KAgTa2O6 in R32 / PBE+U (remark: doubtful) / average electron effective mass 0.48 mₑ
ScAuSTe in Pmm2, no. 25 / r2SCANh / computed bandgap energy 0.76 eV
cadmium dichloride, 2D sheet / HSE / ionization potential (IP) 8.83 eV
SbBN$_{2}$ in P-6m2, no. 187 / LDA (remark: without LO-TO splitting) / ω$_{max}$(Γ) 752 cm⁻¹
Ca in Im-3m / PET-OMAD-S (machine-learned potential) / mean atomic volume 40.1 Å^3/atom; vs experimental value: Ca (Fm-3m): volume 43.93 Å³/atom (298 K, diffraction)
lead(II) titanate in I4/mcm, no. 140 / GGA-PBEsol / mean atomic volume 12.1 Å^3/atom; vs experimental value: PbTiO3 (P4mm): volume 12.63 Å³/atom (diffraction)
sodium neodymium sulfide (NaNdS$_{2}$) in R-3m, no. 166 / r2SCAN+D3(BJ)-ATM / mean atomic volume 23.8 Å^3/atom
ordered GaTe$_{0.25}$Se$_{0.75}$ in P3m1, no. 156, -0.75% uniaxial strain along [1-100] / PBE+D3(BJ) / strain averaged over the two transverse directions 0.186 %
SbNiO$_{3}$ in R-3c, no. 167 / GGA-PBEsol / mean atomic volume 10.5 Å^3/atom
B$_{6}$AlP$_{7}$ in R3m, no. 160 / PET-MAD-S 1.6 (machine-learned potential) / frequency of the lowest Γ-point optical mode (negative values denote imaginary frequencies) 87.25 cm⁻¹
Na-In compound NaIn$_{3}$ in Pm-3m, no. 221 / GGA-PBEsol (remark: doubtful) / N(E) within ~0.2 eV of E$_{F}$ 0.495 states/eV per atom / average electron speed at the Fermi level 10.04 10⁵ m/s
VP$_{2}$O$_{7}$ in P2$_{1}$/c, no. 14, -1.6% biaxial strain in the (001) plane / GGA-PBEsol / magnetic moment 0.10 μB/atom
cubic Li3Bi in Fm-3m / GW (G0W0 from PBE) / computed lowest direct bandgap 1.705 eV
BiSb3S6, sheet / revPBE / electron affinity χ 4.93 eV
L11 CoPt, spins alternating (0001) planes / GGA-PBEsol / N(E) within ~0.4 eV of E$_{F}$ 1.473 states/eV per atom / maximum local spin moment 1.743 μB / energy difference ΔE relative to the calculation started from ferromagnetic (FM) order 87.72 meV per Co atom; vs experimental value: CoPt (P4/mmm): ordered moment 1.7 μB (powder, for Co, neutron diffraction)
kappa-aluminum(III) oxide, -1% biaxial strain in the (001) plane / r²SCAN / average electron effective mass 0.40 mₑ
Fe-Pt-Pd compound Fe$_{9}$Pt$_{2}$Pd in P4/mmm, no. 123 / GGA-PBE / mean atomic volume 13.0 Å^3/atom
wurtzite GaSb in P63mc / r²SCAN / mean atomic volume 28.7 Å^3/atom
manganese cobalt nickel germanide (MnCoNiGe) in F-43m, no. 216, on the lattice of MnRhNiGe / revTPSS / magnetic moment 1.42 μB/atom; vs experimental value: unstrained MnCoNiGe (alloy, Fm-3m): saturation moment per atom 1.025 μB (5 K, magnetisation isotherm to 50 kOe)
barium lead tin oxide (BaPbSn$_{2}$O$_{6}$) in Amm2, no. 38, on the lattice of SrPbSn2O6 / PBE0 / computed bandgap energy 3.31 eV
Sn$_{3}$PbS$_{2}$Se$_{2}$, 2D sheet, +1.5% biaxial strain in its plane / GGA-PBE (remark: doubtful) / ionization potential (IP) 4.56 eV
ditantalum pentoxide in Cmmm, no. 65, +3% uniaxial strain along [100] / GGA-PBEsol / harmonic average of the effective mass of holes over crystal directions 2.248 mₑ / ΔE vs. the undeformed cell 9.847 meV/atom / stress along the uniaxial loading direction (positive for tension) 7.714 GPa
ZrSi$_{3}$O$_{8}$ in Fmm2, no. 42 / rigid-ion Morse (force field) / mean atomic volume 21.2 Å^3/atom
cubic gallium monophosphide / GFN1-xTB (tight binding) / mean atomic volume 22.5 Å^3/atom; vs experimental value: volume 20.24 Å³/atom (diffraction)